First-principles data

Q: What does DD-r2SCANH with spin-orbit coupling give for rhombohedral SrCdSn2O6 (No. 146)?
A: The minimum direct energy gap less the fundamental gap with the dielectric-dependent hybrid DD-r²SCANH is 0.07 eV.

Task: estimate the r2SCAN meta-GGA result for NiAlSi2P4 (I-42m).
Answer: ΔHf -0.4 eV/atom

Task: estimate the r2SCAN+rVV10 result for orthorhombic MgSeS (No. 31).
Answer: ΔHf -1.0 eV/atom

Task: estimate the r2SCAN meta-GGA result for Zn2AlSbN4 (Pmn21).
Answer: calculated density 5.72 g/cc, decomposition energy (negative if stable) 36 meV per atom and cohesion energy 3.92 eV/atom

Task: estimate the r2SCAN meta-GGA result for orthorhombic Rb2SbCl2F3 (No. 36).
Answer: computed band-gap energy 4.8 eV

Task: estimate the r2SCAN, from the optical spectrum result for rhombohedral Li2H (No. 166).
Answer: plasma frequency of the conduction electrons 4.82 eV

Q: What does HSE06+D3 give for SbF3 (Pmmn)?
A: The computed direct band gap is 6.52 eV, the calculated density is 4.37 g/cc and the decomposition energy (negative if stable) is 46 meV per atom.
Experimentally, SbF3 (orthorhombic, Ama2) has a density of 4.379 g/cm³ (294 K).

Task: estimate the HSE06 hybrid DFT result for rhombohedral lithium hexafluoroarsenate(V) (No. 148).
Answer: computed direct band gap 8.46 eV

Task: estimate the a learned potential result for tetragonal BaZn2PF3 (No. 99).
Answer: ΔE (lowest other structure found in a search minus this crystal, both relaxed by MLIP only) -66 meV per atom

Q: What does r2SCAN+rVV10 give for hexagonal SnNbS2 (No. 194)?
A: The V/N is 21 A^3/atom.
In experiments on it, the volume is 20.78 Å³/atom (diffraction).

Q: What does HSE06+D3 give for monoclinic zinc selenogallate (No. 12)?
A: The computed direct band gap is 1.85 eV, the calculated density is 5.51 g/cc and the decomposition energy (negative if stable) is 75 meV per atom.
Experimentally, ZnGa2Se4 (defect chalcopyrite, I-4) has a density of 5.21 g/cm³ (structure uncertain). Experimentally, ZnGa2Se4 (defective stannite, I-42m) has a band gap of 2.44 eV (single crystal, 0 K, temperature-dependent optical absorption).

Q: What does r2SCAN+rVV10 give for LuMgPb (I4/mmm)?
A: The V/N is 25 A^3/atom.

Task: estimate the HSE06+D3 result for NaAlSe2 (I4/mcm).
Answer: computed band-gap energy 3.5 eV

Q: What does r2SCAN+rVV10 give for NaMgF3 (Pm-3m)?
A: The V/N is 12 A^3/atom.
Experiment gives NaMgF3 (Pnma) a volume of 11.15 Å³/atom (25 K, diffraction).

Task: estimate the HSE06 hybrid DFT result for cubic Au3TaTe4 (No. 215).
Answer: computed direct band gap 1.95 eV

Task: estimate the isotropic Eliashberg theory in PBEsol result for orthorhombic LaRhIr2Ga2 (No. 65).
Answer: isotropic Eliashberg Tc 4.4 K

Q: What does r2SCAN meta-GGA give for orthorhombic aluminium orthovanadate (No. 63)?
A: The Fröhlich polaron mass for holes is 3.479 m_0, the dimensionless Fröhlich parameter α (holes) is 2.67, the large hole polaron binding energy is 253.9 meV, the mean LO-phonon energy ELO is 92 meV, the ε∞ (polaron model input) is 3.85 and the total (electronic + ionic) dielectric constant used for polaron modeling is 9.1.

Task: estimate the r2SCAN meta-GGA result for hexagonal NaTaSe2 (No. 194).
Answer: V/N 20 A^3/atom

Task: estimate the vdW-DF3-opt2 result for monoclinic BiCdSe2I (No. 12).
Answer: magnetization M 0.0 μ_B/atom

Q: What does r2SCAN meta-GGA give for monoclinic KGeIF2 (No. 11)?
A: The calculated density is 3.31 g/cc, the decomposition energy (negative if stable) is 62 meV per atom and the cohesion energy is 3.58 eV/atom.

Q: What does r2SCAN meta-GGA give for orthorhombic ZrNiP (No. 62)?
A: The solar absorptance αs (flat surface) is 49 %, the plasmonic figure of merit −ε′/ε″ at 633 nm is 0.00, the R(633 nm) is 50 %, the ΔR between polarizations at 633 nm is 10 points and the plasma frequency anisotropy ωp,mid/ωp,max along the principal axes is 0.87.

Task: estimate the HSE06 hybrid DFT result for hexagonal Zn4Ga4Mo3O16 (No. 186).
Answer: computed band-gap energy 3.0 eV

Task: estimate the HSE06+D3 result for rhombohedral ordered In0.25Ga0.75Te (No. 160).
Answer: magnetization M 0.0 μ_B/atom

Q: What does HSE06 hybrid DFT give for rocksalt sodium iodide?
A: The computed band-gap energy is 4.8 eV.
When it is measured, the band gap is 5.9 eV.

Q: What does Boltzmann equation in PET-MAD, on a structure that the potential relaxed and DFT didn't give for trigonal LaGePO6 (No. 149) (temperature: 300, grain: 20)?
A: The coherence fraction κC/κL at 300 K (MLIP, BTE) is 3 %, the Γ_4ph/Γ_total of heat-carrying modes (300 K, BTE, ML potential) is 4 %, the Λ50 at 300 K (phonon BTE, MLIP) is 20.9 nm and the κl,avg (grain size 20 nm, 300 K, MLIP-BTE) is 4.35 W/(m·K).

Q: What does PET-MAD, harmonic (on a structure that the potential relaxed and DFT didn't) give for cubic Ba2IrNbO6 (No. 225)?
A: The lowest zone-center optical phonon frequency (MLIP, imaginary shown as negative) is 123 cm⁻¹, the highest Γ-point phonon frequency without LO-TO splitting (machine-learning potential) is 756 cm⁻¹, the lowest cell-doubling zone-boundary phonon frequency (MLIP, imaginary modes shown as negative) is 89 cm⁻¹, the most negative phonon frequency (MLIP, 0 if no imaginary modes) is 0 cm⁻¹, the highest phonon frequency from a machine-learned interatomic potential is 770 cm⁻¹ and the average phonon frequency from a machine-learning interatomic potential is 309 cm⁻¹.

Q: What does r2SCAN meta-GGA give for cubic YCoH3 (No. 221)?
A: The maximum atomic magnetic moment μ_max is 0.84 Bohr magnetons, the magnetisation μ0M is 0.00 T, the absolute spin polarisation at the Fermi level is 0.0 % and the energy change from FM to the most stable non-FM ordering is -66 meV per magnetic atom.

Task: estimate the r2SCAN+D4 result for UO3 (Immm).
Answer: magnetization M 0.0 μ_B/atom

Q: What does GGA-PBEsol give for orthorhombic indium monoiodide (No. 63)?
A: The εs is 41.
In the lab, it shows a static permittivity of 26 (orthorhombic, 298 K).

Task: estimate the r2SCAN meta-GGA result for Tl2Be3S4 (C222).
Answer: ΔHf -0.9 eV/atom

Task: estimate the r2SCAN+rVV10 result for monoclinic BiSb2AsO6 (No. 4).
Answer: calculated density 6.35 g/cc and cohesion energy 4.20 eV/atom

Q: What does r2SCAN, of the electrons alone give for monoclinic LiTe2Cl3 (No. 12)?
A: The n_max − n_min is 0.853 and the n is 2.430.